Simulation summary

BaLu<sub>2</sub>O<sub>6</sub>Sr<sub>2</sub> (I4/mmm, no. 139) / r2SCAN+D3(BJ)-ATM (remark: without LO-TO splitting) / highest Γ-point phonon frequency 651 cm-1
Al<sub>2</sub>CoNi (Fm-3m, no. 225) / EAM (force field) (remark: without LO-TO splitting) / highest Γ-point phonon frequency 283 cm-1
C<sub>2</sub>H<sub>3</sub>P (Cmc2<sub>1</sub>, no. 36) / HSE06+D3 (remark: without LO-TO splitting) / highest Γ-point phonon frequency 3086 cm-1
MnFePtNi9 (P4mm) / SevenNet-l3i5 (machine-learned potential) (remark: without LO-TO splitting) / highest Γ-point phonon frequency 291 cm-1
FeIn<sub>5</sub>Ru<sub>4</sub> (P4/mmm, no. 123) / SevenNet-l3i5 (machine-learned potential) (remark: without LO-TO splitting) / highest Γ-point phonon frequency 197 cm-1
BaRh3Sn2 (P6/mmm) / SevenNet-0 (machine-learned potential) (remark: without LO-TO splitting) / highest Γ-point phonon frequency 199 cm-1
Al<sub>2</sub>Pd<sub>5</sub>Zn (Cmmm, no. 65) / PET-OMat-S (machine-learned potential) (remark: without LO-TO splitting) / highest Γ-point phonon frequency 245 cm-1
Ag<sub>4</sub>Cu<sub>3</sub>Ni (C2/m, no. 12) / SevenNet-0 (machine-learned potential) (remark: without LO-TO splitting) / highest Γ-point phonon frequency 227 cm-1
Ca<sub>2</sub>Cu<sub>3</sub>Ga<sub>4</sub>Ni (P-4m2, no. 115) / GGA-PBEsol (remark: without LO-TO splitting) / highest Γ-point phonon frequency 233 cm-1
PRhRu (F-43m, no. 216) / GGA-PBEsol (remark: without LO-TO splitting) / highest Γ-point phonon frequency 351 cm-1
CrIr<sub>4</sub>V<sub>3</sub>Zr<sub>8</sub> (Pm-3m, no. 221) / PET-OMat-S (machine-learned potential) (remark: without LO-TO splitting) / highest Γ-point phonon frequency 216 cm-1
Al<sub>3</sub>Np (Pm-3m, no. 221), +1.5% [110] uniaxial strain / GGA-PBEsol (remark: not the ground state; without LO-TO splitting) / highest Γ-point phonon frequency 278 cm-1
InMn<sub>2</sub>Rh<sub>3</sub> (P4/mmm, no. 123) / PET-OMat-S (machine-learned potential) (remark: without LO-TO splitting) / highest Γ-point phonon frequency 258 cm-1
NiRu<sub>4</sub>Si<sub>5</sub> (C2/m, no. 12) / SevenNet-l3i5 (machine-learned potential) (remark: without LO-TO splitting) / highest Γ-point phonon frequency 340 cm-1
trigonal Se (P3221) / DFT-LDA (remark: without LO-TO splitting) / highest Γ-point phonon frequency 199 cm-1; vs measured: highest zone-centre phonon = 237 cm⁻¹ (trigonal selenium, single crystal, A1, Raman)
In<sub>3</sub>Pd<sub>4</sub>Sb (Cmmm, no. 65) / PET-OMat-S (machine-learned potential) (remark: without LO-TO splitting) / highest Γ-point phonon frequency 174 cm-1
CS<sub>2</sub> (P4<sub>2</sub>/mnm, no. 136), 2 GPa / rVV10 (remark: without LO-TO splitting) / highest Γ-point phonon frequency 1480 cm-1; vs measured: CS2 (Cmce) at ambient pressure: highest zone-centre phonon = 1530 cm⁻¹ (ATR infrared)
Ca<sub>3</sub>CuPt (P2<sub>1</sub>/m, no. 11) / PET-OMAD-S (machine-learned potential) (remark: without LO-TO splitting) / highest Γ-point phonon frequency 234 cm-1
CdHgSe<sub>3</sub>TeZn<sub>2</sub> (Pm, no. 6) / SevenNet-0 (machine-learned potential) (remark: without LO-TO splitting) / highest Γ-point phonon frequency 186 cm-1
Ni<sub>2</sub>Pt<sub>12</sub>Ru (I4/m, no. 87) / SevenNet-0 (machine-learned potential) (remark: without LO-TO splitting) / highest Γ-point phonon frequency 165 cm-1
AsGaO<sub>3</sub> (R3m, no. 160) / r2SCAN+D3(BJ) (remark: without LO-TO splitting) / highest Γ-point phonon frequency 779 cm-1
CH3Cl (P21/c), at 2 GPa / rev-vdW-DF2 (remark: without LO-TO splitting) / highest Γ-point phonon frequency 3130 cm-1
Bi9Se4S2 (P-1) / PET-OMAD-S (machine-learned potential) (remark: without LO-TO splitting) / highest Γ-point phonon frequency 200 cm-1
BaHLiO (P4/nmm, no. 129) / MACE-MPA-0 (machine-learned potential) (remark: without LO-TO splitting) / highest Γ-point phonon frequency 882 cm-1
AlNbW<sub>6</sub> (R-3m, no. 166) / HSE (remark: without LO-TO splitting) / highest Γ-point phonon frequency 317 cm-1
Ca2LaPt2PdGa3 (Amm2) / r²SCAN (remark: without LO-TO splitting) / highest Γ-point phonon frequency 229 cm-1
AuLaS<sub>2</sub> (Pc, no. 7) / GGA-PBEsol (remark: without LO-TO splitting) / highest Γ-point phonon frequency 380 cm-1
LiO<sub>8</sub>Ta<sub>3</sub> (P2<sub>1</sub>/c, no. 14) / GGA-PBEsol (remark: without LO-TO splitting) / highest Γ-point phonon frequency 910 cm-1
Bi<sub>2</sub>O<sub>7</sub>Si<sub>2</sub> (C2/m, no. 12) / MACE-MPA-0 (machine-learned potential) (remark: without LO-TO splitting) / highest Γ-point phonon frequency 1017 cm-1
C<sub>34</sub>H<sub>26</sub> (P-1, no. 2) / r2SCAN+D3(BJ) (remark: doubtful: the cell isn't fully relaxed; without LO-TO splitting) / highest Γ-point phonon frequency 3198 cm-1
Fe<sub>2</sub>NiPd (P4/mmm, no. 123) / SevenNet-0 (machine-learned potential) (remark: without LO-TO splitting) / highest Γ-point phonon frequency 231 cm-1
Ag<sub>2</sub>Al<sub>3</sub>Cu (P4/mmm, no. 123) / SevenNet-l3i5 (machine-learned potential) (remark: doubtful: it relaxed to a cell whose proportions differ from the given one's by over 8%; without LO-TO splitting) / highest Γ-point phonon frequency 232 cm-1